Computed values

| Formula | Space group | System | Method | V/N [Å3/atom] | measured |
|---|---|---|---|---|---|
| barium aluminum tin oxide BaAl2SnO6 | R32, no. 155 | at 4.5 GPa | PBE | 11.1 | - |
| TaNb3VN5 | Cm | - | PBEsol | 10.2 | - |
| Ga3AlN4 | Cm | +1.5% uniaxial strain along [001] | GFN1-xTB (tight binding) | 12.9 | - |
| tantalum niobium tungsten carbide TaNbWC3 | P3m1, no. 156 | -2.25% uniaxial strain along [0001] | PET-OMAD-S (machine-learned potential) | 10.7 | - |
| NiAs-type titanium monotelluride | P63/mmc, no. 194 | - | PET-MAD-S 1.6 (machine-learned potential) | 21.4 | volume 20.34 Å³/atom (diffraction) |
| nickel oxide (NiO) | R-3m, no. 166 | - | r2SCAN | 9.0 | NiO (Fm-3m): volume 9.08 Å³/atom (diffraction) |
| SiGe | R3m | - | MACE-MPA-0 (machine-learned potential) | 21.8 | - |
| NiFeGeSi | P21, no. 4 | - | PBE | 11.9 | - |
| NbW2Mo2 intermetallic | Fmm2, no. 42 | - | PBEsol | 15.9 | - |
| beryllium oxide (BeO) | P42/mnm, no. 136 | - | PET-OMAD-S (machine-learned potential) | 7.1 | volume 6.97 Å³/atom (diffraction) |
| rock-salt HgS | Fm-3m | at 6 GPa | PBEsol | 19.2 | HgS (F-43m) at ambient pressure: volume 25.05 Å³/atom (diffraction) |
| hcp magnesium | - | - | PBEsol | 22.5 | volume 23.79 Å³/atom (diffraction) |